The (10-10) facet of LaNiIn (No. 189) (6.4 Å slab) was studied in DFT (r2SCAN), where its theoretical electronic band gap equals 0.00 eV. Within BLYP, the (110) facet of ordered Mg<sub>0.5</sub>Zn<sub>0.5</sub>S (No. 122) (7.8 Å slab) is found to have a theoretical electronic band gap of 3.18 eV. When bulk USbTe (P4/nmm) is measured, the band gap is 0 eV (a metal, no gap). Within hybrid DFT (HSE06), the (100) facet of USbTe (No. 129) (6.4 Å slab) is found to have a theoretical electronic band gap of 0.00 eV. Within r2SCAN+D3(BJ)-ATM+SOC, the (010) facet of Ti<sub>5</sub>TaN<sub>6</sub> (No. 12) (13.5 Å slab) is found to have a theoretical electronic band gap of 0.00 eV. A (10-10)-oriented film of KSrBi (approximately 10 Å thick, with Sb on the outermost Bi sites) was studied in DFT (PBEsol), where its theoretical electronic band gap equals 0.00 eV. Within HSEsol, the (110) surface of Ba2MgBi2 (Cmc21) (9.6 Å film) is found to have a theoretical electronic band gap of 0.98 eV. Within HSE12, a (110)-oriented film of MnFe<sub>3</sub>PtPd (thickness ≈ 8 Å, indices referred to the ordered cell, Ni substituted for the outermost Mn) is found to have a theoretical electronic band gap of 0.00 eV. The (11-20) facet of Ca<sub>3</sub>STe<sub>2</sub> (No. 164) (8.6 Å slab) was studied in GLLB-SC, where its theoretical electronic band gap equals 3.82 eV. The (010) surface of CsNa2H2F (Immm) (9.2 Å film) was studied in HISS+SOC, where its theoretical electronic band gap equals 4.28 eV. HfTa3Mn2Au18 (I4mm) was studied in DFT (r2SCAN), where its theoretical electronic band gap equals 0.00 eV. Mn3WFe2B4 (Amm2) was studied in PBEsol+SOC, where its theoretical electronic band gap equals 0.00 eV. Within hybrid DFT (HSE06), the (100) facet of Mg<sub>2</sub>CdZn<sub>2</sub>Se<sub>5</sub> (No. 44) (6.2 Å slab) is found to have a theoretical electronic band gap of 3.03 eV.